First-principles data

Formula	Space group	Case	Theory	Remark	Result	experiment
hexagonal Te2Ti	P63mc, hexagonal	ε_biax = +3% in the (0001) plane	HSE06+D3(BJ)	-	calculated electronic band gap 0.00 eV	unstrained Te2Ti (P-3m1): band gap 0 eV (metallic, no gap)
hexagonal GaHfNiPt	P-6m2, hexagonal	-	HSE06	-	cell volume per atom 15.7 A^3/atom	-
tetragonal Pd2SbTi	P4/mmm, tetragonal	-	PBEsol	without LO-TO splitting	highest-frequency Γ mode without LO–TO splitting 246 1/cm	-
tetragonal Cl2Cs2F4S	I4/m, tetragonal	-	G0W0+BSE	-	binding energy of the first direct exciton 1.416 eV; lowest optically allowed excitonic transition energy 3.243 eV; refractive index at 589 nm including excitonic effects 1.714	-